Calculated properties

Compound  Space group  Method  Volume [Å³ per atom]  measured
alpha-quartz SiO2  P3221  r²SCAN  12.6  volume 12.58 Å³/atom (298 K, diffraction)